Calculated properties

Crystal, Space group, Case, Functional, Remark, Result, measured
Ga4Al3As7, Cm, "point defect P_As (site 3 of 7), site fraction 1/21", PBEsol, -, theoretical widest band gap in the vicinity of the Fermi level 0.838 eV; theoretical E_LUMO − E_HOMO 0.838 eV, -
CdInAlO4, R3m, "point defect N_O (site 4 of 4), site fraction 1/16", PBEsol0, doubtful, theoretical widest band gap in the vicinity of the Fermi level 0.822 eV, -
Zn3SeTe2, P3m1, "point defect Se_Te^0 (site 1 of 2), cell size N_atoms = 24", r2SCAN, -, theoretical widest band gap in the vicinity of the Fermi level 1.122 eV; theoretical E_LUMO − E_HOMO 1.122 eV, -
Ga2Al2P3As, Amm2, "neutral P-on-As antisite, 32-atom cell", PBE, -, theoretical widest band gap in the vicinity of the Fermi level 1.436 eV; theoretical E_LUMO − E_HOMO 1.436 eV, -
theta-Al2O3, C2/m, "point defect Ge_Al (4-fold site), dopant: Ge, 12.5%", PBE+D3(BJ), -, theoretical widest band gap in the vicinity of the Fermi level 2.098 eV; theoretical E_LUMO − E_HOMO 0.000 eV, "undoped Al2O3 (θ, C2/m): band gap = 7.4 eV"
Cd2ZnS2Se, Imm2, -, PBE+SOC, -, theoretical widest band gap in the vicinity of the Fermi level 0.843 eV; theoretical E_LUMO − E_HOMO 0.843 eV, -
Cd2Sn2AsP3, C2, "point defect Zn_Cd, site fraction 1/8", r2SCAN, -, theoretical widest band gap in the vicinity of the Fermi level 0.602 eV; theoretical E_LUMO − E_HOMO 0.602 eV, -
ZnTe, P6422, -, r2SCAN, -, theoretical widest band gap in the vicinity of the Fermi level 0.989 eV; theoretical E_LUMO − E_HOMO 0.989 eV, ZnTe (F-43m): band gap = 2.26 eV
Sr2SbCl, P3m1, "point defect v_Sb^0, cell size N_atoms = 36", WC, "doubtful: a missing or small moment may come from starting with too little spin, or none", theoretical widest band gap in the vicinity of the Fermi level 0.842 eV; theoretical E_LUMO − E_HOMO 0.000 eV, -
ZnO, F-43m, "neutral H interstitial, 32-atom cell", r2SCAN, -, theoretical widest band gap in the vicinity of the Fermi level 1.065 eV; theoretical E_LUMO − E_HOMO 0.000 eV, "undoped ZnO (zinc blende, F-43m): band gap = 3.27 eV"
GeSi2, P3m1, -, HSE06, -, theoretical widest band gap in the vicinity of the Fermi level 1.108 eV; theoretical E_LUMO − E_HOMO 1.108 eV, -
InGaAl2N4, P-42m, -, r2SCAN, -, theoretical widest band gap in the vicinity of the Fermi level 2.381 eV; theoretical E_LUMO − E_HOMO 2.381 eV, -
GaAl3O6, R3, "Si substituting for Ga, 1 in 4", WC, -, theoretical widest band gap in the vicinity of the Fermi level 4.604 eV; theoretical E_LUMO − E_HOMO 0.000 eV, "GaAl3O6 (alloy, R-3c): band gap = 7.88 eV (film, XPS energy-loss onset)"
Al4TaNb3O16, Immm, "neutral Nb-on-Al antisite (site 2 of 2), 24-atom cell", PBE0@PBE, -, theoretical widest band gap in the vicinity of the Fermi level 2.536 eV; theoretical E_LUMO − E_HOMO 2.178 eV, -
WMoS2Se2, Pm, -, HSE06@PBE, "doubtful: the step to a band edge, which was taken from another method's bands, may not hold here", theoretical widest band gap in the vicinity of the Fermi level 1.263 eV; theoretical E_LUMO − E_HOMO 1.263 eV, "WMoS2Se2 (alloy, P63/mmc): optical gap = 1.74 eV (nanostructure, UV-Vis absorbance)"
HfZrGe2O8, I-4, -, HSE06@PBE, -, theoretical widest band gap in the vicinity of the Fermi level 5.801 eV; theoretical E_LUMO − E_HOMO 5.801 eV, -